Task: estimate the MEAM (force field) result for ZrCu (space group Cm) (-4.5% [001] uniaxial strain).
Answer: ΔE vs. the undeformed cell 18.33 meV per atom and σ_uniaxial (tensile > 0) -7.701 GPa

Q: What does r²SCAN give for Al3B2As4Sb (space group Cm)?
A: The mh* (harmonic average over directions) is 0.228 mₑ.

Q: What does HSE give for ordered Mg2Zn0.5Hg0.5As2 (space group P3m1) (-3% [0001] uniaxial strain)?
A: The atomic volume is 20.5 Å^3/atom.

Task: estimate the HSE result for Mo6Ta (space group Fmmm).
Answer: electronic density of states near the Fermi level (within about 0.2 eV) 0.413 states/eV per atom

Q: What does WC give for Ni2CoSi2 (space group I4/mmm)?
A: The electronic density of states near the Fermi level (within about 0.2 eV) is 0.765 states/eV per atom, the spin polarization near EF is -11.98 % and the maximum spin magnetic moment on a single atom is 0.909 μB.

Task: estimate the PET-MAD-S 1.6 (machine-learned potential) result for Sn8Se5STe2 (space group F222).
Answer: atomic volume 28.4 Å^3/atom

Task: estimate the r²SCAN result for Au2Sr4O (space group P21/m).
Answer: E_form -1.28 eV atom⁻¹

Q: What does WC give for BaNiCl6 (space group R-3m)?
A: The median energy of optical transitions is 1.398 eV.

Q: What does r²SCAN give for MoNiAg2Al6 (space group Amm2) (-3% uniaxial strain along [100])?
A: The electronic density of states near the Fermi level (within about 0.2 eV) is 0.323 states/eV per atom, the ΔE vs. the undeformed cell is 5.655 meV per atom and the σ_uniaxial (tensile > 0) is -3.771 GPa.

Q: What does r²SCAN give for InAu6Sr2 (space group Fm-3m) (under an applied pressure of 1 GPa)?
A: The atomic volume is 23.6 Å^3/atom.

Q: What does GGA-PBEsol give for Ga6ScAs7 (space group R3m)?
A: The E_form is -0.36 eV atom⁻¹.

Q: What does r²SCAN+rVV10 give for Mo2SnS3Se3 (space group P3m1)?
A: The E_form is -0.51 eV atom⁻¹.

Task: estimate the revTPSS result for Al5InP2As4 (space group P3m1).
Answer: E_form -0.42 eV atom⁻¹

Task: estimate the DD-r²SCANH result for CsCl-type TlBr (space group Pm-3m).
Answer: computed min. direct gap 3.182 eV
As measured, it has a smallest direct gap of 3.05 eV (optical).

Task: estimate the GGA-PBEsol result for ZnSc3 (space group Pm-3m).
Answer: E_form -0.11 eV atom⁻¹

Q: What does GGA-PBEsol give for Ba2NaO6Br (space group Fm-3m)?
A: The modulus of rigidity (Hill average) is 52.22 GPa, the Young's modulus E in the Hill approximation is 131.4 GPa, the C11 is 163.1 GPa, the C12 is 54.05 GPa and the C44 is 50.74 GPa.

Task: estimate the EAM (force field) result for Al3Ni (space group Pmmm) ((010)-plane biaxial strain: -2.4%).
Answer: atomic volume 13.6 Å^3/atom

Q: What does r²SCAN give for AlCuZr (space group P-62m)?
A: The C33 is 192.4 GPa, the C44 is 109.5 GPa, the VRH Poisson's ratio is 0.255, the isotropic aggregate VP is 6.222 km s⁻¹, the polycrystalline shear wave velocity is 3.568 km s⁻¹ and the elastic Debye temperature θD is 463.5 K.

Q: What does WC give for RuNaS2 (space group P-3m1)?
A: The computed bandgap is 0.00 eV.

Q: What does CHGNet 0.3.0 (machine-learned potential) give for InFe2O (space group I41/amd) (remark: not the ground state)?
A: The atomic volume is 17.3 Å^3/atom.

Q: What does HSEsol give for C28H24N2O4S4 (space group P-1) (remark: doubtful)?
A: The CBM effective mass is 2.09 mₑ.

Q: What does r²SCAN give for ScYO3 (space group Pnma) (-3% [001] uniaxial strain)?
A: The a is 5.764 Å, the cell length b is 8.021 Å, the cell parameter along the c axis is 5.267 Å, the crystallographic density Dx is 4.961 g/cc, the avg. NN distance rNN is 2.110 Å and the smallest first-neighbour distance of scandium is 2.068 Å.
In the lab, unstrained ScYO3 (perovskite, Pnma) shows a density of 4.931 g/cm³ (from unit-cell volume).

Q: What does r²SCAN give for PtWHf2 (space group P4/mmm)?
A: The atomic volume is 18.1 Å^3/atom.

Task: estimate the GGA-PBEsol result for Ga2In2GeO8 (space group C2/m) ((001)-plane biaxial strain: -2%) (remark: doubtful).
Answer: mh* (harmonic average over directions) 4.038 mₑ